CuGaCl4 (P-42c): theory against experiment

### Volume
| source | value | notes |
|---|---|---|
| r2SCAN+D4 | 23.98 Å³/atom | calculated |
| r2SCAN+U+rVV10 | 23.77 Å³/atom | calculated |
| optB86b-vdW | 23.94 Å³/atom | calculated |
| r2SCAN+rVV10 | 23.57 Å³/atom | calculated |
| PBE | 27.34 Å³/atom | calculated |
| rev-vdW-DF2 | 24.23 Å³/atom | calculated |
| HSE06+D3 | 23.86 Å³/atom | calculated |
| r2SCAN | 24.93 Å³/atom | calculated |
| HSE06 | 27.09 Å³/atom | calculated |
| lab | 24.90 Å³/atom | 288 K, diffraction |